DFT results

[HSE06@PBE] Al2GaAs3 (space group Imm2, orthorhombic), P = 4.5 GPa: calculated VBM–CBM gap = 1.97 eV
[HSE06@PBE] Sn3HfO8 (space group Pmmm, orthorhombic), +1.5% shear, axes [100] and [001]: calculated VBM–CBM gap = 3.04 eV
[PET-MAD-S 1.6 (machine-learned potential)] W5Nb (space group Cmmm, orthorhombic): E_f = -0.02 eV atom⁻¹
[GGA-PBEsol] CoClBr, two-dimensional structure: mean distance to the closest neighbouring atom = 2.437 Å, thickness between the outermost atoms = 2.754 Å, lattice parameter a = 3.523 Å, average Co-site bond length (6 nearest neighbors) = 2.458 Å
[GGA-PBEsol] wurtzite GaSb (space group P63mc, hexagonal), +2% (10-10) biaxial strain, out-of-plane dimension fixed: lowest zone-center optical phonon frequency (negative if imaginary) = 41.51 cm^-1
[optB88-vdW] TlCuO2 (space group R-3m, rhombohedral), P = 6 GPa: calculated VBM–CBM gap = 0.00 eV
[GGA-PBEsol] Ni3PtSi4 (space group R3, rhombohedral), P = 12 GPa: density of states within about 0.2 eV of the Fermi energy = 0.342 states/eV per atom
[r²SCAN] half-Heusler CoZrSb: lowest zone-center optical phonon frequency (negative if imaginary) = 205.7 cm^-1
[r²SCAN] MoO2Br2 (space group Cc), +3% shear strain between [001] and [010]: electron band mass = 0.98 m0
[HSE06@PBE] GeZnO2 (space group Cmmm, orthorhombic): calculated Eg^dir = 1.815 eV
[GGA-PBEsol] Pt4B3 (space group C2/c, monoclinic): mass per unit volume = 16.18 g/cm3, mean distance to the closest neighbouring atom = 2.099 Å, lattice parameter a = 6.877 Å, b-axis lattice constant = 5.331 Å, unit cell dimension c = 9.271 Å, lattice parameter β (conventional cell) = 101.1 degrees
[PBE+D3(BJ)] wurtzite AlAs (space group P63mc): total (electronic + ionic) dielectric constant = 11.2 [lab value: AlAs (F-43m): static permittivity = 10.06 (300 K, derived from the measured refractive index)]